DFT results

| crystal | symmetry | system | method | remark | theoretical smallest direct gap [eV] | measured |
|---|---|---|---|---|---|---|
| tetragonal BaO2 | I4/mmm | -1.5% uniaxial strain along [110] | PBEsol | - | 2.018 | - |
| trigonal SnPtS3Se | P3m1 | - | GW (G₀W₀@PBE) | - | 1.975 | - |
| cubic BaBrI | F-43m | 4 GPa | HSE06 | - | 5.134 | BaBrI (Pnma) at ambient pressure: band gap = 5.58 eV (measured exciton peak) |
| α-caesium lead triiodide | - | 4 GPa | HSE06@PBE | - | 1.085 | - |
| zirconium disulphide (ZrS2) | - | isolated sheet | HSE06 | - | 2.605 | - |
| orthorhombic LiInHf2O6 | Pmm2 | 3 GPa | PBEsol | - | 2.390 | - |
| orthorhombic Sc2InAl3N6 | Amm2 | - | PBE | - | 0.937 | - |
| rhombohedral ScBi3O6 | R3 | - | HSEsol | - | 3.287 | - |
| trigonal Mo2S2TeSe | P3m1 | - | rev-vdW-DF2 | doubtful: the run may have ended in a false, metastable or unconverged electronic or spin state | 0.883 | - |
| W2Se3S | Cm | -3% biaxial strain in the (100) plane | PBE+D3(BJ) | - | 1.134 | - |
| hexagonal In2GaAlO6 | P-6m2 | uniaxially strained by +0.8% along [0001] | HSE06@PBE | - | 3.420 | - |
| Pb2MgMoO6 | I4/m | -1% biaxial strain in the (001) plane | HSE06@PBE | - | 3.576 | - |
| rhombohedral SiGe | R-3m | +3% [11-20] uniaxial strain, lateral dimensions fixed | mBJ | - | 0.775 | - |
| Sn2BiTaO6 | Pmm2 | - | r2SCAN+rVV10 | - | 1.998 | - |
| tetragonal Li2SnWO6 | P4/m | 2.5 GPa | PBE | - | 2.418 | - |
| trigonal Mg3Se2Te | P3m1 | under biaxial strain of +0.75% in the (0001) plane | mBJ | - | 2.887 | - |
| orthorhombic TiHfO4 | Pnc2 | lattice fixed to that of SnHfO4 | HSEsol | - | 4.422 | - |
| LiAg3H4F8 | R-3m | at 1.5 GPa | PBEsol | - | 1.703 | - |
| tetragonal Pb2SnGeF8 | P4mm | - | rVV10 | - | 3.425 | - |
| hexagonal K2Be2AsBi | P-6m2 | - | GW (G₀W₀@PBE) | - | 0.658 | - |
| SnGeSb4Te8 | C2/m | - | rev-vdW-DF2 | doubtful: the gap is so narrow that the bands may be crossed or inverted | 0.119 | - |
| trigonal MgCdSSe | P3m1 | - | LDA | - | 1.699 | - |
| orthorhombic bismuthyl fluoride (BiOF) | Fddd | - | HSE06@PBE | - | 4.392 | BiOF (matlockite (PbFCl) type, P4/nmm): band gap = 3.6 eV |
| orthorhombic lutetium orthoniobate (LuNbO4) | Cmmm | lattice fixed to that of LaNbO4 | PBE | - | 2.131 | - |